r²SCAN+rVV10 run on Bi2NiSiS6 in #2 finished: E_f = -0.47 eV per atom
r²SCAN+rVV10 run on Sn2SbO6 in P21/c finished: E_f = -1.81 eV per atom
r2SCAN meta-GGA run on FeOs in #129 finished: E_f = 0.13 eV per atom
r2SCAN meta-GGA run on KW4O12 in #229 finished: E_f = -2.32 eV per atom
r2SCAN meta-GGA run on La3Mg6Sb7O28 in #2 finished: E_f = -2.34 eV per atom
r2SCAN meta-GGA run on Be13Si3B6C2 in I-43m finished: E_f = -0.09 eV per atom
r2SCAN meta-GGA run on FeSn2Ge in Cmcm finished: E_f = 0.07 eV per atom
r²SCAN+rVV10 run on IrO(AsO4) in P212121 finished: E_f = -1.00 eV per atom
r²SCAN+rVV10 run on Au4MoTe2S2 in #147, no spin finished: E_f = -0.05 eV per atom
optB86b-vdW run on AuSe3 in #2 finished: E_f = 0.00 eV per atom
r²SCAN+rVV10 run on Ti3Cu3Sb4 in #63 finished: E_f = -0.23 eV per atom
r²SCAN+rVV10 run on ZnAl2GeSe6 in C2 finished: E_f = -0.76 eV per atom
r2SCAN meta-GGA run on monazite-type CaSeO4 in P21/c finished: E_f = -1.81 eV per atom [measured: CaSeO4 (phase not stated): formation enthalpy = -265.25 kcal/mol, or -1.9171 eV/atom (298 K)]
r2SCAN meta-GGA run on HfMoCo4Al2 in #123 finished: E_f = -0.41 eV per atom
r²SCAN+rVV10 run on Ni2GaAlS5 in #160 finished: E_f = -0.79 eV per atom
r²SCAN+rVV10 run on Sb2SiTe5 in #10 finished: E_f = -0.08 eV per atom
r2SCAN meta-GGA run on MoB2O6 in #5 finished: E_f = -2.28 eV per atom
r²SCAN+rVV10 run on AgTaSb2Te6 in P-3 finished: E_f = -0.14 eV per atom
r²SCAN+rVV10 run on La2Sn2O5 in #11 finished: E_f = -2.75 eV per atom
r2SCAN meta-GGA run on Mo2N in #59 finished: E_f = -0.36 eV per atom [measured: Mo2N (phase not stated): formation enthalpy = -19.5 kcal/mol, or -0.2819 eV/atom (298 K)]
r2SCAN meta-GGA run on Mn3ZrN3 in #194 finished: E_f = -0.83 eV per atom
r²SCAN+rVV10 run on MgAgGa3Sb4 in #215 finished: E_f = -0.07 eV per atom
r²SCAN+rVV10 run on Bi2IrVTe6 in R-3m finished: E_f = -0.29 eV per atom
r²SCAN+rVV10 run on NaGaSn in #186 finished: E_f = -0.25 eV per atom
r2SCAN meta-GGA run on InThMo2N5 in #143 finished: E_f = -0.74 eV per atom
r2SCAN meta-GGA run on Al2Mo2O7 in #2 finished: E_f = -2.58 eV per atom
r2SCAN meta-GGA run on Mn4RuOsZn2C in #47 finished: E_f = -0.03 eV per atom
r2SCAN meta-GGA run on CuGaO3 in Pna21 finished: E_f = -1.26 eV per atom
r2SCAN meta-GGA run on Ga2HfTaN5 in #7 finished: E_f = -1.07 eV per atom
r2SCAN meta-GGA run on MoCrB4 in P3m1 finished: E_f = -0.39 eV per atom
r²SCAN+rVV10 run on InGa3Se6 in #1 finished: E_f = -0.68 eV per atom
r²SCAN+rVV10 run on In2Se3 in #160 finished: E_f = -0.68 eV per atom [measured: formation enthalpy = -0.5717 eV/atom (recommended value from an assessment of experiments)]